First-principles data

## Ag2CuGeS4 (I-4)
DFT-r2SCAN results
density: 4.803 g/cm³
mean distance to the nearest neighbour: 2.315 Å
lattice constant a: 5.635 Å
lattice constant c: 10.45 Å
mean distance from the Cu site to its 4 nearest neighbours: 2.271 Å

## Sr2InO4 (I4/mmm)
DFT-r2SCAN results
density: 5.476 g/cm³
mean distance to the nearest neighbour: 2.176 Å
lattice constant a: 4.116 Å
lattice constant c: 12.68 Å
mean distance from the In site to its 6 nearest neighbours: 2.085 Å

## Pb2Te5 (C2/m)
DFT-r2SCAN results
density: 6.494 g/cm³
mean distance to the nearest neighbour: 2.909 Å
lattice constant a: 14.88 Å
lattice constant b: 4.396 Å
lattice constant c: 9.928 Å
β of the conventional cell: 124.0 °

## MgAuAs (P63mc)
DFT-PBEsol results
density: 8.548 g/cm³
mean distance to the nearest neighbour: 2.688 Å
lattice constant a: 4.287 Å
lattice constant c: 7.231 Å
mean distance from the Mg site to its 12 nearest neighbours: 3.090 Å

## Ti2SiC (R3m)
DFT-r2SCAN results
density: 4.378 g/cm³
mean distance to the nearest neighbour: 2.252 Å
lattice constant a: 3.027 Å
lattice constant c: 19.48 Å
mean distance from the Si site to its 13 nearest neighbours: 2.898 Å

## TiZnSi (Cmcm)
DFT-r2SCAN results
density: 5.247 g/cm³
mean distance to the nearest neighbour: 2.557 Å
lattice constant a: 3.661 Å
lattice constant b: 13.77 Å
lattice constant c: 3.550 Å
mean distance from the Zn site to its 12 nearest neighbours: 2.849 Å

## Hg5MgS4Te2 (P3m1)
DFT-PBEsol results
density: 7.042 g/cm³
mean distance to the nearest neighbour: 2.587 Å
lattice constant a: 4.282 Å
lattice constant c: 20.95 Å
mean distance from the Hg site to its 4 nearest neighbours: 2.652 Å

## BAl3P2Sb2 (Cm)
DFT-r2SCAN results
density: 3.736 g/cm³
mean distance to the nearest neighbour: 2.311 Å
lattice constant a: 13.23 Å
lattice constant b: 3.919 Å
lattice constant c: 6.913 Å
β of the conventional cell: 99.78 °

## D022 MoNi3 (I4/mmm)
DFT-PBEsol results
density: 9.868 g/cm³
mean distance to the nearest neighbour: 2.500 Å
lattice constant a: 3.536 Å
lattice constant c: 7.324 Å
mean distance from the Ni site to its 12 nearest neighbours: 2.530 Å

## NbCu5 (F-43m)
DFT-r2SCAN results
density: 8.993 g/cm³
mean distance to the nearest neighbour: 2.507 Å
lattice constant a: 6.719 Å
mean distance from the Nb site to its 16 nearest neighbours: 2.817 Å

## NbNiAs (P-62m)
DFT-r2SCAN results
density: 8.844 g/cm³
mean distance to the nearest neighbour: 2.429 Å
lattice constant a: 6.143 Å
lattice constant c: 3.905 Å
mean distance from the Nb site to its 15 nearest neighbours: 2.908 Å

## AuCu2Sn (I-4m2)
DFT-r2SCAN results
density: 11.70 g/cm³
mean distance to the nearest neighbour: 2.811 Å
lattice constant a: 3.975 Å
lattice constant c: 7.955 Å
mean distance from the Cu site to its 12 nearest neighbours: 2.812 Å

## Zn3GaAlSe6 (R3m)
DFT-r2SCAN results
density: 5.074 g/cm³
mean distance to the nearest neighbour: 2.437 Å
lattice constant a: 3.902 Å
lattice constant c: 57.09 Å
mean distance from the Se site to its first shell of neighbours: 2.538 Å

## Cs2SrHgCl6 (Fm-3m)
DFT-HSE06 results
density: 3.789 g/cm³
mean distance to the nearest neighbour: 2.936 Å
lattice constant a: 11.04 Å
mean distance from the Hg site to its 6 nearest neighbours: 2.672 Å

## SrAl2B2O7 (R32)
DFT-r2SCAN results
density: 2.726 g/cm³
mean distance to the nearest neighbour: 1.548 Å
lattice constant a: 4.910 Å
lattice constant c: 24.09 Å
mean distance from the Sr site to its 6 nearest neighbours: 2.556 Å
experimental value: a = 4.904, c = 23.935 Å (diffraction)

## CaNa2S2 (P-3m1)
r2SCAN+D3(BJ) results
density: 2.254 g/cm³
mean distance to the nearest neighbour: 2.727 Å
lattice constant a: 4.273 Å
lattice constant c: 6.997 Å
mean distance from the Na site to its first shell of neighbours: 2.679 Å

## Tl4H3F (I4/mmm)
DFT-r2SCAN results
density: 8.722 g/cm³
mean distance to the nearest neighbour: 2.704 Å
lattice constant a: 5.408 Å
lattice constant c: 10.93 Å
mean distance from the Tl site to its 6 nearest neighbours: 2.713 Å

## SrMg4Sc (F-43m), uniaxial [110] strain of +2.4%
DFT-r2SCAN results
density: 2.328 g/cm³
mean distance to the nearest neighbour: 3.201 Å
shortest distance from Sc to its first shell of neighbours: 3.523 Å
longest distance from Sc to its first shell of neighbours: 3.787 Å
mean transverse strain: -0.524 %

## ZnGe2O5 (C2/c)
DFT-HSE06 results
density: 5.334 g/cm³
mean distance to the nearest neighbour: 1.796 Å
lattice constant a: 7.231 Å
lattice constant b: 8.114 Å
lattice constant c: 7.071 Å
β of the conventional cell: 119.2 °

## Pb3SnTe4 (C2/m)
DFT-r2SCAN results
density: 7.581 g/cm³
mean distance to the nearest neighbour: 3.222 Å
lattice constant a: 15.23 Å
lattice constant b: 4.591 Å
lattice constant c: 7.956 Å
β of the conventional cell: 100.1 °

## MgLiAgTiSe4 (I-4)
DFT-r2SCAN results
density: 4.109 g/cm³
mean distance to the nearest neighbour: 2.474 Å
lattice constant a: 5.978 Å
lattice constant c: 11.37 Å
mean distance from Ag to its 4 nearest neighbours: 2.671 Å
mean distance from Li to its 4 nearest neighbours: 2.560 Å

## RuPt (Pmma)
DFT-r2SCAN results
density: 17.07 g/cm³
mean distance to the nearest neighbour: 2.693 Å
lattice constant a: 4.429 Å
lattice constant b: 2.742 Å
lattice constant c: 4.746 Å
mean distance from the Ru site to its 12 nearest neighbours: 2.728 Å

## Rb2ZnSiTe4 (I-42m)
DFT-HSE06 results
density: 4.625 g/cm³
mean distance to the nearest neighbour: 2.803 Å
lattice constant a: 8.888 Å
lattice constant c: 7.043 Å
mean distance from the Si site to its 4 nearest neighbours: 2.533 Å

## BaBiSe3 (Imma)
DFT-r2SCAN results
density: 6.025 g/cm³
mean distance to the nearest neighbour: 2.974 Å
lattice constant a: 6.498 Å
lattice constant b: 11.21 Å
lattice constant c: 8.825 Å
mean distance from the Se site to its 2 nearest neighbours: 2.892 Å